Crystal; Symmetry; System; Method; Remark; Result; experiment
tetragonal SbO₂ (antimony tetroxide); I4₁/amd; -; MACE-MPA-0 (machine-learned potential); -; V/N 15.7 Å3/atom; SbO2 (Pna21): volume = 12.83 Å³/atom (diffraction)
tetragonal intermetallic Fe₉Co₅Ni₂; P4/mmm; uniaxially strained by -3.6% along [100]; MEAM (force field); -; V/N 11.6 Å3/atom; -
tetragonal Sc₄AlN₅ (scandium aluminum nitride); I4/mmm; -; SevenNet-l3i5+D3(BJ) (machine-learned potential); -; bulk modulus B 220 GPa; -
orthorhombic iron disulfide; -; biaxially strained by +1% in the (001) plane; PET-MAD-S 1.6 (machine-learned potential); -; "elastic strain energy 2.970 meV per atom; avg. in-plane stress (+ = tension) 3.487 GPa"; -
orthorhombic MnVO₄ (manganese vanadium oxide); Cmmm; -; SevenNet-0 (machine-learned potential); -; V/N 10.7 Å3/atom; -
monoclinic Ge4 S1 Se3; Pm; biaxially strained by -2% in the (001) plane; GLLB-SC; -; calculated band-gap energy 0.82 eV; GeS0.25Se0.75 (alloy, Pnma): band gap = 1.27 eV (nanostructure, diffuse reflectance)
SnZn3Hf4O12; Im-3; -; PBE; doubtful: it includes the strain energy of another functional's geometry; heat of formation -2.54 eV per atom; -
tetragonal CdZn₄Te₅ (cadmium zinc telluride); I4̄m2; uniaxially strained by +1% along [001]; LDA; -; "orientationally averaged effective hole mass (harmonic average) 0.170 m0; elastic strain energy 0.343 meV per atom; applied uniaxial stress (σ > 0 for tension) 0.421 GPa"; -
hexagonal TaWS₄ (tantalum tungsten sulfide); P6̄m2; -; MACE-MPA-0 (machine-learned potential); doubtful: it includes the strain energy of another functional's geometry; heat of formation -0.90 eV per atom; -
trigonal Cu1 Ge2 O5 Sn1; P3m1; -; rev-vdW-DF2; -; "density of states within about 0.2 eV of the Fermi energy 0.246 states/eV per atom; DOS spin polarization near EF -32.31 %; maximum spin magnetic moment on a single atom 0.133 Bohr magnetons"; -
θ-tantalum nitride; -; +2.4% biaxial strain in (0001), no Poisson relaxation; PBE; without LO-TO splitting; highest-frequency Γ mode without LO–TO splitting 482 cm^-1; -
trigonal BeMg₃O₄ (beryllium magnesium oxide); P3m1; -; HSE06@PBE; -; calculated minimum direct band gap 5.677 eV; -
rhombohedral Sc₄YN₅ (scandium yttrium nitride); R3̄m; -; PET-OMAD-S (machine-learned potential); without LO-TO splitting; highest-frequency Γ mode without LO–TO splitting 644 cm^-1; -
orthorhombic Li₂GeO₃ (lithium metagermanate); Cmc2₁; +1% biaxial strain in (010), no Poisson relaxation; PBE+D3(BJ); -; calculated band-gap energy 3.55 eV; unstrained Li2GeO3 (Cmc21): optical gap = 6.0 eV
orthorhombic NbVP₂ (niobium vanadium phosphide); Imm2; -; PBE; doubtful; density of states within about 0.2 eV of the Fermi energy 0.237 states/eV per atom; -
monoclinic intermetallic TaNb₃W₄Mo₄; Cm; uniaxially strained by +1.5% along [100]; r2SCAN; doubtful: the k-mesh, or the interpolation on it, may be too coarse; density of states within about 0.4 eV of the Fermi energy 0.539 states/eV per atom; -
Mn2SeSO8; Amm2; -; PBE; -; V/N 13.2 Å3/atom; -
MgZnO2; P4mm; -1.5% uniaxial strain along [001]; PBEsol; -; "wavenumber of the lowest-lying optical phonon at the Brillouin zone centre (negative if imaginary) 98.92 cm^-1; average high-frequency dielectric constant 4.182; polarization-averaged long-wavelength refractive index 2.045; signed birefringence (nε − nω) -0.042"; -
orthorhombic MgAl₂O₄ (magnesium aluminate); Imma; biaxially strained by +1.2% in the (010) plane; PET-OMat-S (machine-learned potential); -; "elastic strain energy 3.788 meV per atom; avg. in-plane stress (+ = tension) 5.101 GPa"; -
trigonal MgCdS₂ (magnesium cadmium sulfide); P3m1; -; PBE; -; "ρ 3.409 g/cc; ⟨dNN⟩ 2.493 Å; a-axis length 4.118 Å; c lattice constant 6.662 Å; mean bond length between the S site and its 4 nearest neighbours 2.515 Å"; -
hexagonal As1 B2 N1; P6̄m2; -; rev-vdW-DF2; -; calculated minimum direct band gap 0.527 eV; -
trigonal intermetallic Ag₂AuSn; P3m1; biaxially strained by +0.5% in the (0001) plane; RPBE; doubtful; density of states within about 0.2 eV of the Fermi energy 0.333 states/eV per atom; -
orthorhombic La₄Mn₃FeSi₄ (lanthanum manganese iron silicide); Pmm2; +3% biaxial strain in (001), no Poisson relaxation; PBEsol; -; "density of states within about 0.4 eV of the Fermi energy 0.959 states/eV per atom; DOS spin polarization near EF -36.84 %; maximum spin magnetic moment on a single atom 1.774 Bohr magnetons; elastic strain energy 17.93 meV per atom; avg. in-plane stress (+ = tension) 4.630 GPa"; -
triclinic Se7 Te5; P1; biaxially strained by -2% in the (001) plane; r²SCAN+D3(BJ); doubtful: it relaxed to a cell whose proportions differ from the given one's by over 8%; "elastic strain energy 2.978 meV per atom; avg. in-plane stress (+ = tension) -0.752 GPa"; -